Compound, Space group, System, Theory, Theoretical band gap [eV], observed
tetragonal Fe4CoPd2Ni, I4/mmm, "biaxially strained by +2.4% in the (001) plane, cell otherwise fixed", HSE06 hybrid DFT, 0.00, -
HfZrSn2S8, C2/m, -1.2% biaxial strain in the (001) plane, GLLB-SC, 1.28, -
tetragonal PtCuO4, I4_1md, -, HSE06 hybrid DFT, 0.00, -
trigonal Hf2Ta2S5Se3, P3m1, at 1.5 GPa, r²SCAN+D3(BJ), 0.00, -
orthorhombic SrCa3Rh2Ag2N2, Fmmm, -, TPSS, 0.00, -
HgZnSeTe, R3m, -, DFT (PBEsol), 0.00, -
LaRhH6, R-3m, -, WC, 1.83, -
orthorhombic CdHg3S2TeSe, Imm2, "Imm2 ordered phase, 100% dissimilar pairs", HSE06 hybrid DFT, 0.31, -
tetragonal La3Mg4Lu, P4/mmm, -, r²SCAN+D4, 0.00, -
monoclinic RhCoNi2Cu2, Cm, -, PBEsol+DMFT, 0.00, -
rhombohedral CsKInBi, R3m, -, DFT-LDA, 0.32, -
rhombohedral Ga2YB2N5, R3m, -, SCAN, 1.88, -
Nb4Co3Ni3Cu2, Pm, on the lattice of Nb4Co3Ni3Al2, DFT (PBEsol), 0.00, -
orthorhombic Ru2Ni4CoCu, C222, -, HSE06 hybrid DFT, 0.00, -
C6H8O5, P2/c, at 3 GPa, RS-DDH, 5.00, -
monoclinic C8H7AsO2, P2_1, -, PBE0+SOC, 4.28, -
rhombohedral Sc2SiSe, R-3m, "+3% strain along the [11-20] axis, no transverse cell relaxation", r2SCAN meta-GGA, 0.00, -
In2Al3AsP4, R3m, "+1.6% biaxial strain in the (0001) plane, other dimensions held", SCAN+rVV10, 1.23, -
RuAl2, Fddd, +3.6% uniaxial strain along [010], sX-LDA, 0.21, "unstrained RuAl2 (Fddd): band gap = 0.3 eV (polycrystal, 95% dense, Arrhenius fit of resistivity above 500 K)"
C5H5NO3S, P21/c, at 2 GPa, vdW-DF-C09, 2.64, -
2H-tungsten(IV) telluride, -, at 3 GPa, HSE06 hybrid DFT, 1.03, "WTe2 (1T', 6-layer polytype): band gap = 0.06 eV (quantum spin Hall monolayer on bilayer graphene/6H-SiC, ARPES)"
orthorhombic Rh2Co3PtAl2, Pmmm, -, HSE06 hybrid DFT, 0.00, -
rhombohedral Ga3In4As4Sb3, R3m, (0001) in-plane biaxial strain of -1%, SOGGA11, 0.00, -
orthorhombic ZrNiSi3, Cmmm, at 12 GPa, HISS+SOC, 0.00, -
trigonal Pb4Zn4S7Se, P3m1, -, r²SCAN+rVV10, 0.00, -
Cu2Al, I4/mmm, on the lattice of Ni2Al, HSE06 hybrid DFT, 0.00, -
orthorhombic PbSn2Se2Te, Cmc2_1, -, HSE06 hybrid DFT, 0.55, -
CsNaBr2, P4/nmm, +0.75% biaxial strain in the (001) plane, DFT (PBEsol), 3.94, -
orthorhombic Zr3Co3Zn2Hg, Amm2, (001) in-plane biaxial strain of -3%, HISS, 0.00, -
orthorhombic ordered AlAs0.8Sb0.2, Imm2, (001) in-plane biaxial strain of +1.2%, HSE06 hybrid DFT, 1.57, -
orthorhombic ordered AlAs0.25Sb0.75, Pmm2, -, PBE0, 2.13, -
orthorhombic PbZn3Se3Te, Pmm2, -, r²SCANh, 1.82, -